DFT results

We ran RPBE on TiWCB in R3m, no. 160 (with the lattice vectors of TiWCN) and found that its density of states N(E) averaged over approximately E_F ± 0.2 eV is 0.361 states/eV per atom and its Fermi-surface average of v_F is 4.631 10⁵ m/s.

When SiGe in Pmma (+3.6% uniaxial strain along [001], other dimensions held) is calculated with Tersoff (force field), the min. optical phonon freq. at Γ (imag. as negative) is 182.2 cm⁻¹.

We ran PBEsol on Sc₄N₃F₃ in C2, no. 5 (+2% [100] uniaxial strain, lateral dimensions fixed) and found that its orientationally averaged effective hole mass (harmonic average) is 2.431 m_e, its E(ε) − E(0) is 2.955 meV per atom and its applied uniaxial stress (σ > 0 for tension) is 4.184 GPa.

We ran HSE06@PBE on Hf₂GeSiO₈ in Pmmm, no. 47 and found that its theoretical E_g (direct) is 3.096 eV.

We ran r2SCAN on δ-Pd₂Al₃ and found that its density of states N(E) averaged over approximately E_F ± 0.2 eV is 0.214 states/eV per atom and its temperature of fusion (T_fus) is 1410 K. Experiment gives it a melting point of 940 °C (incongruent).

When manganese gallium nitride (Mn₃GaN) in Pm3̄m, no. 221 (spin-paired calculation) is calculated with LDA (remark: doubtful: it includes the strain energy of another functional's geometry), the energy referenced to the solution from a ferromagnetic initial guess is 68.87 meV per Mn atom.

When germanium disulfide (GeS₂) in P4₂/nmc, no. 137 is calculated with r2SCAN+rVV10 (remark: doubtful: it includes the strain energy of another functional's geometry), the heat of formation is -0.43 eV per atom. In the lab, GeS2 (P21/c) shows a formation enthalpy of -125 kJ/mol (at 298 K, by fluorine bomb calorimetry).

When NaMnO2 in P-1 (-3% biaxial strain in the (001) plane) is calculated with B3LYP, the maximum atom-resolved spin moment is 3.622 Bohr magnetons. Experiment gives unstrained NaMnO2 (P-1) an ordered moment of 2.92 μB (for Mn, neutron powder diffraction).

When alpha-quartz silica is calculated with r2SCAN (remark: doubtful: it includes the strain energy of another functional's geometry), the heat of formation is -2.93 eV per atom. Measurements on it find a formation enthalpy of -910 kJ/mol (α quartz, 298 K).

When InGaSeTe in P6̄m2, no. 187 (+2.4% [112̄0] uniaxial strain) is calculated with PBE+D3, the atomic volume is 31.3 Å3/atom.

When NaLaMn₂O₆ in P4/mmm, no. 123 (+1.6% [110] uniaxial strain, lateral dimensions fixed) is calculated with PBEsol (remark: not the ground state; doubtful), the density of states N(E) averaged over approximately E_F ± 0.2 eV is 0.182 states/eV per atom and the spin polarization around the Fermi energy is 99.42 %.

We ran PBEsol on ZnSnSSe in P3m1, no. 156 and found that its electron effective mass is 0.13 m_e.

We ran rev-vdW-DF2 on SnGeO2 in Cm and found that its cell length a is 4.950 Å, its lattice parameter b is 4.592 Å, its unit-cell parameter c is 11.67 Å, its crystallographic density D_x is 5.597 g/cc, its average distance from each atom to its closest neighbor is 2.055 Å and its cell angle beta (conventional cell) is 91.50 °.

When HfZr₃O₈ in P4̄m2, no. 115 (-4.5% isotropic strain within the (001) plane) is calculated with PBE (remark: doubtful), the orientationally averaged effective hole mass (harmonic average) is 1.181 m_e.

When GeZrO₄ in P4̄m2, no. 115 is calculated with HSE06@PBE, the theoretical band-gap energy is 2.30 eV.

We ran PBE on MgCdZn2O4 in Cm (-2% biaxial strain in the (001) plane) and found that its cell length a is 12.02 Å, its lattice parameter b is 3.304 Å, its unit-cell parameter c is 5.907 Å, its crystallographic density D_x is 5.242 g/cc, its average distance from each atom to its closest neighbor is 2.007 Å and its shortest Cd–X distance (X in the first shell) is 2.166 Å.

We ran PBE on HfZrN₂ in P6̄m2, no. 187 (-3.6% isotropic strain within the (0001) plane) and found that its density of states N(E) averaged over approximately E_F ± 0.2 eV is 0.297 states/eV per atom, its E(ε) − E(0) is 59.18 meV per atom and its avg. in-plane stress (+ = tension) is -22.88 GPa.

We ran r2SCAN on a free-standing 2D crystal of titanium disulfide (TiS₂) (with the lattice vectors of ZrS₂) and found that its valence band maximum below the vacuum level is 6.74 eV.

We ran PBE on RhCo₄Ag in P6̄, no. 174 (+4.5% isotropic strain within the (101̄0) plane) and found that its atomic volume is 13.5 Å3/atom.

We ran PBEsol on MgZnSnSe4 in I-4 (+0.75% shear strain between [001] and [100]) and found that its average distance from each atom to its closest neighbor is 2.484 Å, its shortest Sn–X distance (X in the first shell) is 2.554 Å and its longest Sn–neighbour distance in the first coordination sphere is 2.557 Å.

When In₂CrF₄ in I4/mmm, no. 139 is calculated with PBEsol, the density of states N(E) averaged over approximately E_F ± 0.2 eV is 0.343 states/eV per atom, the spin polarization around the Fermi energy is 41.01 % and the maximum atom-resolved spin moment is 3.345 Bohr magnetons.

When LiNbV2O8 in Pmmn is calculated with r2SCAN, the maximum atom-resolved spin moment is 0.000 Bohr magnetons.

When Gd₄Pt₁₅Pd in P4/mmm, no. 123 is calculated with PBE+U, the heat of formation is -0.72 eV per atom.

We ran MACE-MPA-0 (machine-learned potential) on RuNiAl₄ in R3̄m, no. 166 and found that its elastic modulus C44 is 37.84 GPa, its Poisson's ratio (Hill) is 0.333, its longitudinal wave velocity of the polycrystalline aggregate is 6.001 km/s, its shear sound speed (polycrystalline) is 3.005 km/s and its θ_D from elastic constants is 396.6 K.

We ran LDA on Hf2ZrSnO8 in P1 (+0.8% uniaxial strain along [001]) and found that its theoretical E_g (direct) is 3.401 eV.

We ran PBE on Hf₂NbTi₂C₅ in R3m, no. 160 and found that its atomic volume is 11.4 Å3/atom.

We ran PBEsol on manganese selenate (MnSeO₄) in Cmcm, no. 63 (spin-paired calculation) and found that its theoretical band-gap energy is 0.00 eV.

We ran LAK on MnZnTe₂ in R3m, no. 160 (remark: not the ground state) and found that its magnetic moment is 1.25 μB/atom.

We ran PBEsol on Cs₂LiGaCl₆ in Fm3̄m, no. 225 (pressure: 4 GPa) and found that its cell length a is 9.657 Å, its crystallographic density D_x is 4.094 g/cc, its average distance from each atom to its closest neighbor is 2.579 Å and its average Ga-site bond length (6 nearest neighbors) is 2.355 Å.

We ran MEAM (force field) on w-aluminum nitride (+1% [11̄00] uniaxial strain) and found that its E(ε) − E(0) is 0.606 meV per atom and its applied uniaxial stress (σ > 0 for tension) is 1.867 GPa.

When TiTaNbC₃ in I4mm, no. 107 (-0.8% isotropic strain within the (001) plane) is calculated with MS2, the theoretical band-gap energy is 0.00 eV.

When 3C-silver is calculated with PBE, the cell length a is 4.147 Å, the crystallographic density D_x is 10.05 g/cc and the average distance from each atom to its closest neighbor is 2.932 Å. In experiments on it, a = 4.08 Å (photographic X-ray diffraction) and the density is 10.49 g/cm³ (>99% pure).